First-principles data

Task: estimate the TASK result for Lu₄Ba₃O₉ (R3, No. 146).
Answer: calculated smallest direct gap 5.468 eV
In the lab, Lu4Ba3O9 (R3) shows a band gap of 5.64 eV (powder, diffuse reflectance).

Task: estimate the DD-RSH-CAM+SOC result for CaBa₃S₄ (Cmmm, No. 65).
Answer: calculated smallest direct gap 3.764 eV

Task: estimate the DFT-HSE06 result for CuGaSe2 (P-4m2).
Answer: calculated smallest direct gap 0.980 eV
When CuGaSe2 (chalcopyrite, I-42d) is measured, the band gap is 1.71 eV.

Task: estimate the DFT-HSE06 result for SnSrSeO₆ (P312, No. 149) (keeping the SrSnTeO₆ lattice).
Answer: calculated smallest direct gap 3.795 eV

Q: What does DFT-HSE06 give for MgSbSe2Br (C2/m)?
A: The calculated smallest direct gap is 2.322 eV.

Q: What does DFT-HSE06 give for Mg2ZnO3 (P4/nmm) (+3% uniaxial strain along [100], other dimensions held)?
A: The calculated smallest direct gap is 4.616 eV.

Q: What does r²SCAN+D3(BJ) give for SbS₂ (C2/m, No. 12) (-0.5% equibiaxial strain in (001))?
A: The calculated smallest direct gap is 0.909 eV.

Task: estimate the DFT-HSE06 result for CaSnSSe (Pmm2).
Answer: calculated smallest direct gap 0.403 eV

Task: estimate the rSCAN result for GaAlIn₂Te₄ (I4̄2m, No. 121) (remark: doubtful: the gap is so narrow that the bands may be crossed or inverted).
Answer: calculated smallest direct gap 0.129 eV

Task: estimate the evGW0@PBEsol result for Zn₂HgCdTe₄ (I4̄, No. 82).
Answer: calculated smallest direct gap 1.232 eV

Task: estimate the DFT-HSE06 result for CaSiN2 (Cmce).
Answer: calculated smallest direct gap 3.414 eV
Measurements on CaSiN2 (orthorhombic, Pbca) find an optical gap of 4.16 eV (powder, diffuse reflection spectrum).

Q: What does evGW0@PBEsol give for Pb₄SrSe₂S₃ (Immm, No. 71)?
A: The calculated smallest direct gap is 1.371 eV.

Task: estimate the r²SCAN+D3(BJ) result for PtS2Cl2 (C2/m).
Answer: calculated smallest direct gap 0.950 eV

Q: What does DFT-HSE06 give for zinc diarsenide (I4₁22, No. 98) (keeping the CdAs₂ lattice)?
A: The calculated smallest direct gap is 1.052 eV.
In experiments on unstrained ZnAs2 (P21/c), the band gap is 0.92 eV.

Q: What does evGW0@r²SCAN give for palladium diphosphide (C2/c, No. 15) (uniaxially strained by -1.6% along [001])?
A: The calculated smallest direct gap is 0.955 eV.

Task: estimate the r²SCAN+D3(BJ) result for SbBr3 (P-1).
Answer: calculated smallest direct gap 3.031 eV

Task: estimate the DFT-HSE06 result for CuFr₅O₂Se (P4/mmm, No. 123) (keeping the Fr₅CuO₂Po lattice).
Answer: calculated smallest direct gap 1.436 eV

Q: What does WC give for GaAl6BN8 (F-43m) (at 6 GPa)?
A: The calculated smallest direct gap is 3.133 eV.

Q: What does DFT-HSE06 give for SnLi₂MgTe₄ (I4̄, No. 82) (external pressure of 2 GPa)?
A: The calculated smallest direct gap is 2.259 eV.

Q: What does sX-LDA give for B3PAsSb (Imm2)?
A: The calculated smallest direct gap is 0.908 eV.

Task: estimate the GW (G0W0@r²SCAN) result for Bi₄O₇ (P1̄, No. 2).
Answer: calculated smallest direct gap 2.545 eV
In the lab, it shows a band gap of 1.89 eV (optical gap quoted from earlier work).

Q: What does r²SCAN+rVV10 give for Sn2O3 (R-3)?
A: The calculated smallest direct gap is 2.949 eV.

Q: What does r²SCAN+rVV10 give for IrPS (P2₁3, No. 198) (uniaxially strained by +2.4% along [001])?
A: The calculated smallest direct gap is 2.548 eV.

Task: estimate the DFT-PBEsol result for ilmenite-type magnesium metasilicate (uniaxially strained by +3% along [0001]).
Answer: calculated smallest direct gap 5.892 eV
In experiments on unstrained MgSiO3 (enstatite, Pbca), the band gap is 8.8 eV (300 K, normal-incidence specular reflectance).